DFT results

CsK2TlCl4 [P2/m] by SCAN -> electron effective mass m* 0.73 m0
YCrNi$_{4}$ intermetallic [F$\bar{4}$3m, cubic] by DFT (r2SCAN) -> crystal density 7.586 g/cm3, average nearest-neighbor distance ⟨d$_{NN}$⟩ 2.567 angstrom, unit-cell parameter a 6.903 angstrom, avg. NN distance at the Cr site (16 neighbors) 2.892 angstrom
BaSr$_{2}$MgTe$_{4}$ (barium strontium magnesium telluride) [P2/m, monoclinic] by DFT (PBEsol) -> lowest Γ-point phonon frequency excluding acoustic modes (imaginary reported as negative) 40.27 cm-1
C$_{3}$H$_{5}$NS$_{2}$ [P$\bar{1}$, triclinic], 4.5 GPa by r²SCAN+D3(BJ) -> electron effective mass m* 2.02 m0
SrCaO$_{2}$ (strontium calcium oxide) [P$\bar{3}$m1, trigonal] by rigid-ion Morse (force field) -> stiffness matrix element C44 43.54 GPa, isotropic Poisson ratio (VRH) 0.282, speed of sound (longitudinal, polycrystalline) 5.935 km s⁻¹, aggregate shear-wave velocity V$_{S}$ 3.269 km s⁻¹, elastic Debye temperature θ$_{D}$ 436.6 K
VCl$_{3}$ (vanadium chloride) [C2/m, monoclinic] by MS2 -> maximum local spin moment 1.831 μ_B
Zr3S2Se2Te2 [P3m1], on the lattice of Mo3S2Se2Te2 by HSE06+D3(BJ) -> theoretical E$_{g}$ 0.0 eV
FePt4Zn [P4/mmm] by DFT (r2SCAN) -> net spin moment 0.7 μ_B/atom
C2H6Cl5TaTe [Cmc21], +1.8% shear strain between [010] and [001] by HSE06+D3 -> theoretical E$_{g}$ 2.8 eV
CrCo$_{4}$Ga$_{3}$ intermetallic [P4/mmm, tetragonal], 4 GPa by hybrid DFT (HSE06) -> density of electronic states g(E) within roughly 0.2 eV on either side of the Fermi level 0.320 states/eV per atom, spin polarization near the Fermi level -4.83 %, maximum local spin moment 1.928 μ_B
FePdCu$_{2}$ intermetallic [I$\bar{4}$m2, tetragonal] by PBEsol+DMFT -> largest long-lived d-shell local moment in the paramagnetic state 2.639 μ_B, largest instantaneous d-shell magnetic moment 2.786 μ_B
Hf$_{4}$Pt$_{3}$Ag intermetallic [Pm, monoclinic] by DFT (PBEsol) -> density of electronic states g(E) within roughly 0.2 eV on either side of the Fermi level 0.552 states/eV per atom
cubic perovskite RbUO$_{3}$ by DFT (PBEsol) -> maximum local spin moment 0.851 μ_B [experiment: ordered moment 0.2 μB (for U, low-temperature neutron powder diffraction)]
monoclinic CBr$_{4}$, 6 GPa by r²SCAN+D3(BJ) -> lowest Γ-point phonon frequency excluding acoustic modes (imaginary reported as negative) 26.83 cm-1
InGa$_{5}$P$_{2}$As$_{4}$ [Pm, monoclinic], biaxially strained by +2.4% in the (001) plane by hybrid DFT (HSE06) -> theoretical E$_{g}$^dir 0.989 eV, hole eff. mass (directional harmonic avg.) 0.162 m0, strain energy per atom 13.19 meV atom⁻¹, direction-averaged in-plane stress σ$_{ip}$ (positive for tension) 3.687 GPa
Hf$_{2}$Ge (hafnium germanide) [I4/mcm, tetragonal] by DFT (r2SCAN) -> unit-cell parameter a 6.596 angstrom, unit-cell parameter c 5.294 angstrom, crystal density 12.39 g/cm3, average nearest-neighbor distance ⟨d$_{NN}$⟩ 2.764 angstrom, minimum first-shell coordination distance d$_{min}$ of Ge 2.647 angstrom, longest Ge–X distance (X = first-shell neighbor) 2.823 angstrom [experiment: a = 6.58, c = 5.37 Å (CuAl2 type)]
K3NaAg2SbBi [Pm], Pm order with 52% unlike pairs by DFT (PBEsol) (remark: doubtful: a label or description may not fit the structure that was computed) -> energy per atom referenced to the Pm-ordered phase with 48% unlike pairs 1.937 meV atom⁻¹
In$_{2}$Ge$_{2}$O$_{7}$ [P4$_{3}$2$_{1}$2, tetragonal] by DFT (r2SCAN) -> volume 12 Å^3/atom [experiment: In2Ge2O7 (C2/m): volume 12.54 Å³/atom (diffraction)]
Ti3WCu2 [P4/mmm] by DFT (PBEsol) -> volume 15 Å^3/atom
Ca$_{3}$Cu$_{2}$O$_{4}$Cl$_{2}$ [I4/mmm, tetragonal], biaxially strained by +2% in the (100) plane, cell otherwise fixed by DFT (PBEsol) -> density of electronic states g(E) within roughly 0.4 eV on either side of the Fermi level 0.153 states/eV per atom, strain energy per atom 5.112 meV atom⁻¹, direction-averaged in-plane stress σ$_{ip}$ (positive for tension) 3.039 GPa
Mn$_{2}$Fe$_{3}$Pd$_{3}$ intermetallic [R$\bar{3}$m, rhombohedral] by DFT (PBEsol) (remark: not the ground state) -> volume 13 Å^3/atom
α-nitrogen (N), P213 starting geometry by PET-MAD-S 1.6+D3(BJ) (machine-learned potential) -> total energy with respect to the R$\bar{3}$c structure 0.70 meV atom⁻¹
CdZn$_{2}$HgS$_{4}$ (cadmium zinc mercury sulfide) [I$\bar{4}$, tetragonal] by hybrid DFT (HSE06) -> formation enthalpy -0.7 eV/atom
ZnHgSSe [P3m1, trigonal], biaxially strained by -4.5% in the (10$\bar{1}$0) plane, cell otherwise fixed by DFT (r2SCAN) (remark: without LO-TO splitting) -> ω$_{max}$(Γ) 345 cm-1
Ti$_{4}$O$_{5}$ (titanium oxide) [I4/m, tetragonal], biaxially strained by -2% in the (001) plane by DFT (r2SCAN) -> volume 10 Å^3/atom
1T-ZrTe$_{2}$ [P$\bar{3}$m1, trigonal] by DFT (PBEsol) -> density of electronic states g(E) within roughly 0.2 eV on either side of the Fermi level 0.329 states/eV per atom, average v$_{F}$ 4.413 10⁵ m/s
In$_{2}$Al$_{2}$BP$_{5}$ [Cm, monoclinic], biaxially strained by -1.2% in the (010) plane by DFT (r2SCAN) -> volume 20 Å^3/atom
FePt$_{9}$Cu$_{2}$ intermetallic [P4/mmm, tetragonal] by DFT (r2SCAN) (remark: doubtful: it includes the strain energy of another functional's geometry) -> formation enthalpy -0.2 eV/atom
Sr3Zn [P4/mmm], +1% biaxial strain in the (001) plane by DFT (LDA) -> volume 35 Å^3/atom
In2Ga3P5 [Cm] by DFT (r2SCAN) -> volume 22 Å^3/atom
CsCl-type PdIn, biaxially strained by +3.6% in the (110) plane by hybrid DFT (HSE06) (remark: doubtful) -> average v$_{F}$ 13.48 10⁵ m/s
In$_{4}$Ga$_{2}$N$_{3}$As$_{3}$ [P3m1, trigonal], biaxially strained by +2.25% in the (0001) plane, cell otherwise fixed by hybrid DFT (HSE06) -> density of electronic states g(E) within roughly 0.4 eV on either side of the Fermi level 0.086 states/eV per atom